Computed values

Zn4GeTe5 in Imm2, orthorhombic, (100) facet
functional: r2SCAN+rVV10
surface energy: 0.35 J/m2

AlGaMg2BaN4 in I-4, tetragonal
functional: PBEsol, at the ground state's structure
estimated depth of Ce³⁺'s 5d level below the conduction band: 0.90 eV

Ta4Si2C3 in P-3m1, trigonal
functional: r2SCAN
formation energy: -0.49 eV/atom

YLu3O6 in R3, rhombohedral
functional: r2SCAN
shear modulus: 73 GPa
Young's modulus: 191 GPa

CuRu in P4/nmm, tetragonal
functional: r2SCAN
formation energy: 0.16 eV/atom

GaO2H2Cl in P1, triclinic
functional: r2SCAN
density: 3.26 g/cm³
energy above competing phases: 24 meV/atom
cohesive energy: 3.81 eV/atom

Ti3Zr2Pb5O15 in Pmm2, orthorhombic, (021) facet
functional: r2SCAN
surface energy: 1.00 J/m2

TcSn2La12BaO24 in R-3, rhombohedral
functional: r2SCAN
density: 6.09 g/cm³
energy above competing phases: 109 meV/atom
cohesive energy: 6.45 eV/atom

Pt6Ir2WNb3 in Pmm2, orthorhombic
functional: PBEsol
formation energy: -0.61 eV/atom

LaSiC6 in Pmmn, orthorhombic
functional: r2SCAN+D4
formation energy: -0.19 eV/atom

SnS2 in I-42d, tetragonal
functional: r2SCAN+rVV10
density: 3.74 g/cm³
energy above competing phases: 108 meV/atom
cohesive energy: 3.62 eV/atom
measured: SnS2 (P-3m1): cohesive energy = 3.49 eV per atom (heats of formation); SnS2 (hexagonal, P-3m1): density = 4.51 g/cm³

SnZrO4 in Cmmm, orthorhombic
functional: r2SCAN
density: 6.06 g/cm³
energy above competing phases: 41 meV/atom
cohesive energy: 6.15 eV/atom

AgMgGaSe3 in Cm
functional: r2SCAN+rVV10
formation energy: -0.80 eV/atom

In3LuO6 in R3, rhombohedral
functional: r2SCAN
volume: 13.0 Å³/atom

CoFeSb in F-43m, cubic, (331) facet
functional: r2SCAN
surface energy: 1.44 J/m2

MnBiSbSeS3 in Cmc21, orthorhombic
functional: r2SCAN+rVV10
largest atomic moment: 4.27 μB
magnetisation: 0.00 T
lead of parallel spins over the best other order: -16 meV per magnetic atom

GeTe in P63mc
functional: optB86b-vdW
volume: 28.4 Å³/atom
measured: GeTe (Fm-3m): volume = 27.16 Å³/atom (diffraction)

ThBa3S7 in Imm2, orthorhombic
functional: r2SCAN+rVV10
net magnetic moment: 0.00 μB/atom

BiTlBe16Cu14Ni4 in P4mm, tetragonal
functional: PBEsol, for its lowest face
surface energy: 0.32 J/m²
work function: 4.13 eV

V4RbO10 in Cmcm, orthorhombic, (001) facet
functional: r2SCAN
work function: 5.34 eV

Mn5Si3C in P63/mcm
functional: r2SCAN
largest atomic moment: 2.56 μB
magnetisation: 1.38 T
size of the spin polarisation at Fermi level: 44 %
lead of parallel spins over the best other order: 48 meV per magnetic atom

Rb2K2Bi2Si2O13C2 in C2, monoclinic
functional: r2SCAN
density: 4.53 g/cm³
energy above competing phases: 15 meV/atom
cohesive energy: 5.06 eV/atom

Ga2BeSe4 in I-4, tetragonal, (100) facet
functional: r2SCAN+rVV10
ionization energy: 5.99 eV

MgS5Cl4 in P1, triclinic
functional: a hybrid's calculation of manganese's light (HSE06 ΔSCF on r2SCAN+U's structure, scaled to measurement)
energy of Mn²⁺'s emission: 2.24 eV

Bi2WO6 in Pca21
functional: r2SCAN
density: 9.28 g/cm³
energy above competing phases: -44 meV/atom
cohesive energy: 5.13 eV/atom
measured: density = 9.5 g/cm³

VMn4N5 in I4/mmm, tetragonal
functional: r2SCAN
formation energy: -0.70 eV/atom

HfO2 in Pbcn
functional: r2SCAN
net magnetic moment: 0.00 μB/atom

ZnGeTe2 in P3m1, trigonal
functional: HSE06
calculated least direct gap: 1.57 eV

CuLiP2N4 in P2221, orthorhombic
functional: r2SCAN
net magnetic moment: 0.00 μB/atom

Hf2ThO6 in P21/c, monoclinic
functional: HSE06
volume: 12.7 Å³/atom

Re3WZr2 in R-3, rhombohedral, (11-20) facet
functional: r2SCAN
surface energy: 2.86 J/m2

Pt7Ni3B in P3m1, trigonal
functional: r2SCAN
density: 17.19 g/cm³
energy above competing phases: 50 meV/atom
cohesive energy: 5.57 eV/atom
states at Fermi level: 0.54 per eV per atom